Simulation summary

With PBEsol, we obtain for 2H-BaCoO3 a V/N of 12.7 A^3/atom. Experiment gives BaCoO3 (P-6m2) a volume of 13.11 Å³/atom (diffraction).
Calculations on fcc Ir with PET-MAD-S 1.6 (machine-learned potential) yield a V/N of 14.3 A^3/atom. When it is measured, the volume is 14.15 Å³/atom (diffraction).
Calculations on ZrTi2N3 (space group P-3m1) with PBEsol yield a V/N of 10.1 A^3/atom.
With SevenNet-l3i5 (machine-learned potential), we obtain for LiZn (space group Pm-3m) a V/N of 14.8 A^3/atom. Experiment gives LiZn (Fd-3m) a volume of 15.14 Å³/atom (diffraction).
With PBEsol, we obtain for RbK2B2Ta3O12 (space group Amm2) a V/N of 13.2 A^3/atom.
With PET-MAD-S 1.6 (machine-learned potential), we obtain for ordered Mg0.4Cd0.4Hg0.2S (space group R3m) a V/N of 24.5 A^3/atom.
With r2SCAN, we obtain for ordered Ge0.75Si0.25 (space group Pmn2_1) a V/N of 22.0 A^3/atom.
Calculations on hexagonal Gd2O3 (space group P-3m1) with SevenNet-0 (machine-learned potential) yield a V/N of 14.5 A^3/atom. Experiment gives Gd2O3 (Ia-3) a volume of 15.80 Å³/atom (293 K, diffraction).